When rhombohedral Hf5SiN8 in R-3m is calculated with PET-MAD-S 1.6 (machine-learned potential), the cell volume per atom is 12 Å3/atom.
We ran MACE-MPA-0 (machine-learned potential) on orthorhombic CoPd3Ni2 in Amm2 (+3% (001) biaxial strain) and found that its cell volume per atom is 14 Å3/atom.
We ran GGA-PBEsol on monoclinic CaVAsO6 in Cm (+1% (001) biaxial strain) and found that its cell volume per atom is 15 Å3/atom.
We ran LDA on chalcopyrite CuInSe2 in I-42d (+0.8% biaxial strain in the (100) plane) and found that its cell volume per atom is 24 Å3/atom. Measurements on unstrained CuInSe2 (I-42d) find a volume of 24.29 Å³/atom (diffraction).
When orthorhombic FeGe2 in Fmmm is calculated with CHGNet 0.3.0 (machine-learned potential), the cell volume per atom is 14 Å3/atom.
When orthorhombic Hf2NbTi2C5 in Imm2 (+1% (001) biaxial strain) is calculated with r²SCAN, the cell volume per atom is 11 Å3/atom.
We ran GFN1-xTB (tight binding) on monoclinic InGa5N6 in Cm and found that its cell volume per atom is 14 Å3/atom.
When cubic Sr2HfLaO6 in Fm-3m is calculated with LDA, the cell volume per atom is 16 Å3/atom.
We ran r2SCAN+D3(BJ) on ZnAl2GeO6 in P-6m2 and found that its cell volume per atom is 10 Å3/atom.
When trigonal WTiSeTe3 in P3m1 (P = 3 GPa) is calculated with rev-vdW-DF2, the cell volume per atom is 23 Å3/atom.
We ran MACE-MPA-0 (machine-learned potential) on magnesiochromite (MgCr2O4) (remark: not the ground state) and found that its cell volume per atom is 11 Å3/atom. Measurements on MgCr2O4 (Fd-3m) find a volume of 10.32 Å³/atom (293 K, diffraction).
We ran SevenNet-0 (machine-learned potential) on orthorhombic Ti3NbSi8 in Amm2 and found that its cell volume per atom is 15 Å3/atom.
We ran GGA-PBEsol on defect chalcopyrite CdGa2Se4 and found that its cell volume per atom is 25 Å3/atom. In experiments on it, the volume is 25.28 Å³/atom (diffraction).
We ran GGA-PBE on trigonal NaBiTeSe in P3m1 (P3m1 atomic arrangement with 67% mixed pairs) and found that its cell volume per atom is 40 Å3/atom.
When W2Mo2Se7Te in Cm (+1.5% biaxial strain in the (100) plane) is calculated with rVV10, the cell volume per atom is 23 Å3/atom.
We ran LAK on YSc2InN4 in P2/m (+2.25% biaxial strain in the (001) plane) and found that its cell volume per atom is 13 Å3/atom.